{"formula": "Fe6BSi2", "sg": "P-62m", "case": "+3% biaxial strain in the (0001) plane", "xc": "MS-PBEl", "total magnetic moment per atom [Bohr magnetons per atom]": 1.4}
{"formula": "ordered W₀.₇₅Mo₀.₂₅O₃", "sg": "Pmm2, #25", "case": "-1% biaxial strain in the (010) plane", "xc": "DFT (PBEsol)", "ΔE vs. the undeformed cell [meV per atom]": 2.424, "direction-averaged in-plane stress σip (positive for tension) [GPa]": -2.575}
{"formula": "Ga2Al2Se3S", "sg": "P3m1", "xc": "r2SCAN+D3(BJ)", "cell volume per atom [Å3/atom]": 24}
{"formula": "Ge₂Si₁₁C", "sg": "Imm2, #44", "case": "at 12 GPa", "xc": "DFT (PBEsol)", "electronic density of states near the Fermi level (within about 0.4 eV) [states/eV per atom]": 0.091}
{"formula": "ZnNaF₃", "sg": "R3c, #161", "xc": "DFT (LDA)", "remark": "doubtful", "hole conductivity effective mass (directional harmonic mean) [m₀]": 1.661}
{"formula": "TaTi3SiC2", "sg": "Cmcm", "xc": "hybrid DFT (HSE06)", "formation energy from the elements [eV/atom]": -0.9}
{"formula": "Hf2TiCrN4", "sg": "Pmm2", "case": "-1.6% biaxial strain in the (100) plane", "xc": "DFT (PBEsol)", "cell volume per atom [Å3/atom]": 10}
{"formula": "Ge₅S₂SeTe₂", "sg": "I4mm, #107", "xc": "DFT (r2SCAN)", "electron band mass [m₀]": 0.17}
{"formula": "GaInMo₂O₈", "sg": "Imm2, #44", "xc": "DFT (r2SCAN)", "a [Å]": 6.570, "b-axis lattice constant [Å]": 6.630, "c lattice constant [Å]": 6.255, "volumetric mass density [g cm⁻³]": 6.150, "avg. NN distance rNN [Å]": 1.961, "shortest Mo–neighbor distance in the first coordination shell [Å]": 1.878}
{"formula": "CuZnRh₂Ti₂", "sg": "C2/m, #12", "xc": "SCAN+rVV10", "remark": "doubtful: it includes the strain energy of another functional's geometry", "formation energy from the elements [eV/atom]": -0.6}
{"formula": "TiSe₂", "sg": "R3̄m, #166", "case": "+0.8% biaxial strain in the (0001) plane", "xc": "r2SCAN+D3(BJ)", "cell volume per atom [Å3/atom]": 23, "lab value": "unstrained TiSe2 (P-3m1): volume 21.60 Å³/atom (diffraction)"}
{"formula": "Cu₂NiCo₃", "sg": "P4mm, #99", "case": "+0.5% biaxial strain in the (001) plane", "xc": "DFT (PBEsol)", "electronic density of states near the Fermi level (within about 0.2 eV) [states/eV per atom]": 0.985, "near-EF spin polarization [%]": -66.64, "highest spin magnetic moment among all atomic sites [μ_B]": 1.609, "ΔE vs. the undeformed cell [meV per atom]": 0.354, "direction-averaged in-plane stress σip (positive for tension) [GPa]": 1.074}
{"formula": "InSn₄AuSb₄", "sg": "P2, #3", "xc": "DFT (PBEsol)", "a [Å]": 6.589, "b-axis lattice constant [Å]": 6.529, "c lattice constant [Å]": 6.639, "volumetric mass density [g cm⁻³]": 7.998, "avg. NN distance rNN [Å]": 2.920, "β (conventional cell) [°]": 112.2}
{"formula": "γ-SeO₂", "case": "-1% biaxial strain in the (001) plane", "xc": "r2SCAN+D3(BJ)", "cell volume per atom [Å3/atom]": 14, "lab value": "unstrained SeO2 (P42/mbc): volume 14.75 Å³/atom (286 K, diffraction)"}
{"formula": "WCo₂Si₃", "sg": "P4̄m2, #115", "case": "+1.6% biaxial strain in the (001) plane", "xc": "DFT (PBEsol)", "remark": "doubtful: the gap is so narrow that the bands may be inverted", "hole conductivity effective mass (directional harmonic mean) [m₀]": 0.528}
{"formula": "MgBeZn4Se6", "sg": "P3m1", "xc": "SCAN+rVV10", "remark": "doubtful: it includes the strain energy of another functional's geometry", "formation energy from the elements [eV/atom]": -0.9}